Computed values

According to r²SCAN+D3(BJ), tetragonal KN3 [I4/mcm] (-1% uniaxial strain along [100]) has a volume of 15.8 Å³/atom. When unstrained KN3 (I4/mcm) is measured, the volume is 16.62 Å³/atom (diffraction).
According to PET-OMat-S (machine-learned potential), the Mg-Ag-Au compound Mg2AgAu4 [I4/mmm] has a shear modulus (Hill average) of 23.95 GPa, a Young's modulus (Hill average) of 66.01 GPa, an elastic constant C11 of 125.3 GPa, an elastic constant C12 of 66.69 GPa, an elastic constant C13 of 81.31 GPa and an elastic constant C33 of 102.6 GPa.
According to PET-OMAD-S (machine-learned potential), Ni6In2N (nickel indium nitride) [Fm-3m] has a volume of 11.7 Å³/atom.
According to HSE06, the La-Gd-Y-Bi compound La3GdY4Bi4 [C2/m] has a volume of 30.7 Å³/atom.
At the HSE06 level, wurtzite CdTe shows a theoretical smallest direct gap of 1.558 eV. Experiment gives CdTe (P63mc) a band gap of 1.47 eV (film, UV-Vis absorption).
At the r2SCAN level, RbZnAlBr6 [P312] (remark: without LO-TO splitting) shows a top optical phonon of 308 cm-1.
At the PBEsol level, perovskite ZnKF3 shows a volume of 13.3 Å³/atom. Experiment gives it a volume of 13.29 Å³/atom (diffraction).
According to PBEsol, ordered Cs0.5Rb0.5AsF4 [C2] (remark: doubtful) has a hole mass (harmonic mean over directions) of 7.287 m_e.
At the r2SCAN level, NbNiGe (niobium nickel germanide) [P63mc] (cell parameters taken from ZrNiGe) shows a resistivity from phonons at 300 K (in the basal plane) of 207.9 μΩ cm, a resistivity from phonons at 300 K (along c) of 57.38 μΩ cm, an electron-phonon coupling constant λ of 0.513 and an electrons' mean free path at 300 K of 3.250 nm.
At the PET-OMAD-S (machine-learned potential) level, NaAg3ZrSe4 (sodium silver zirconium selenide) [P-43m] shows a lowest optical phonon at the zone centre (negative if imaginary) of 37.15 cm⁻¹.
According to PET-OMAD-S (machine-learned potential), HfSb2 (hafnium antimonide) [P4/nmm] (under +4.5% shear between [110] and [001]) has a lowest optical phonon at the zone centre (negative if imaginary) of 67.02 cm⁻¹.
At the PET-OMat-S (machine-learned potential) level, ordered Mg0.5Hg0.5Te [I-42d] shows a bulk modulus of 35 GPa.
According to r²SCAN+SOC, the Ti-Ru-Ni-Al compound TiRuNiAl [F-43m] (cell parameters taken from TiRuRhAl) has a net moment of 0.20 μB/atom.
According to PET-OMat-S (machine-learned potential), NbW [Fd-3m] (-1% uniaxial strain along [001]) has a lowest optical phonon at the zone centre (negative if imaginary) of 160.5 cm⁻¹.
At the EAM (force field) level, the Mg-Ta-Cu compound MgTaCu4 [F-43m] (remark: without LO-TO splitting) shows a top optical phonon of 332 cm-1.
At the HSE06 level, AlGa2NAs2 [I-4m2] (pressure: 5 GPa) shows a volume of 17.6 Å³/atom.
According to HSE06, ordered Zr0.5Hf0.5V2 [F-43m] (cell parameters taken from ZrV4W) has a density of states within about 0.2 eV of the Fermi level of 1.330 states/eV per atom.
At the HISS level, SrPtSn2Si (strontium platinum tin silicide) [I4mm] shows a density of states within about 0.2 eV of the Fermi level of 0.202 states/eV per atom.
According to r2SCAN, CdSbP [C2] has an energy of formation of -0.07 eV/atom.
At the HISS level, BaSrLi [I4mm] shows a density of states within about 0.2 eV of the Fermi level of 1.059 states/eV per atom.
According to PBEsol, TlKH2F4 [I422] has a volume of 14.4 Å³/atom.
At the r2SCAN level, tetragonal ZrO2 (under +3% shear between [100] and [001]) shows an energy relative to the unstrained cell of 0.857 meV/atom and a shear stress of 0.793 GPa.
According to r2SCAN, Cs2GeP2 [Ibam] (-3.6% (100) biaxial strain) has a lowest optical phonon at the zone centre (negative if imaginary) of 41.76 cm⁻¹.
At the HSE06 level, Cs3TaS2Se2 [Fmm2] (-2% biaxial strain in the (001) plane) shows a theoretical band gap of 3.43 eV.